Calculated properties

* B1 indium(III) antimonide: PBEsol (remark: without LO-TO splitting) highest zone-center phonon frequency 109 cm⁻¹ [observed: InSb (zincblende, F-43m): highest zone-centre phonon 179.6 cm⁻¹ (300 K, polarized micro-Raman)]
* TiSi₂O₆ (space group C222): PBEsol (remark: without LO-TO splitting) highest zone-center phonon frequency 1149 cm⁻¹
* defect chalcopyrite zinc indium selenide, (001) biaxial strain, ε = +1.5%: r2SCAN (remark: without LO-TO splitting) highest zone-center phonon frequency 209 cm⁻¹
* rock salt titanium mononitride (space group Fm3̄m): PBEsol (remark: without LO-TO splitting) highest zone-center phonon frequency 535 cm⁻¹
* BaCdF₄ (space group R3̄m): PBE (remark: without LO-TO splitting) highest zone-center phonon frequency 320 cm⁻¹
* WC-type niobium mononitride, with the lattice vectors of WN: PBEsol (remark: without LO-TO splitting) highest zone-center phonon frequency 585 cm⁻¹
* SnPbS2 (space group P4/mmm): MACE-MPA-0 (machine-learned potential) (remark: without LO-TO splitting) highest zone-center phonon frequency 126 cm⁻¹
* magnesium tungsten oxide (MgWO₄) (space group I4₁/amd): MACE-MPA-0 (machine-learned potential) (remark: without LO-TO splitting) highest zone-center phonon frequency 949 cm⁻¹ [observed: MgWO4 (wolframite, P2/c): highest zone-centre phonon 916.8 cm⁻¹ (highest Raman-active mode (Ag); infrared modes not listed, Raman spectroscopy)]
* Sc₂InN₃ (space group Immm), uniaxial strain ε = -1.2% along [100]: PBE (remark: without LO-TO splitting) highest zone-center phonon frequency 542 cm⁻¹
* ordered Sn₀.₁₂₅Ge₀.₁₂₅Si₀.₇₅ (space group R3m), P = 3 GPa: PBE (remark: without LO-TO splitting) highest zone-center phonon frequency 484 cm⁻¹
* TiWPtAl (space group P4mm): SevenNet-l3i5 (machine-learned potential) (remark: without LO-TO splitting) highest zone-center phonon frequency 327 cm⁻¹
* AuCu3-type YSn₃ (space group Pm3̄m), uniaxial strain ε = -2.4% along [111]: optB88-vdW (remark: without LO-TO splitting) highest zone-center phonon frequency 141 cm⁻¹